Formula	Space group	Case	Functional	Remark	Result	observed
alpha-PbO2-type GeO$_2$	Pbcn, orthorhombic	-	DFT (PBEsol)	-	static permittivity 14.1	GeO2 (P42/mnm): static permittivity 14.5 (single crystal, in the basal plane, infrared reflectance)
lithium silver phosphide Li$_2$AgP	P6$_3$/mmc, hexagonal	-	PET-OMat-S (machine-learned potential)	-	bulk modulus 55 GPa	-
Mn2Fe2Co	C2/m	-	WC	doubtful: it includes the strain energy of another functional's geometry	energy of formation 0.09 eV per atom	-
ordered Sn$_{0.5}$Si$_{0.5}$	P6$_3$mc, hexagonal	-	GFN1-xTB (tight binding)	-	volume 27.5 Å³ per atom	-
ordered Zr$_{0.5}$Ti$_{0.5}$O$_2$	Pmn2$_1$, orthorhombic	point defect Al$_\text{Ti}$, on 1 of 4 sublattice sites	DFT (PBE)	-	net spin moment of the cell 1 μB; largest spin moment on one atom 0.180 μB	-
HfZrO4	P21/m	(010) surface, 7.2 Å film	HSE06@PBE	-	electron affinity 1.66 eV	-
In$_3$Al$_3$As$_2$Sb$_4$	P3m1, trigonal	-	r2SCAN meta-GGA	-	lattice constant a 4.400 Å; lattice constant c 21.48 Å	-
wurtzite CdTe	P6$_3$mc, hexagonal	(10$\bar{1}$0) face, film 16.2 angstroms in thickness	DFT (PBE)	-	surface energy 0.18 J/m²	-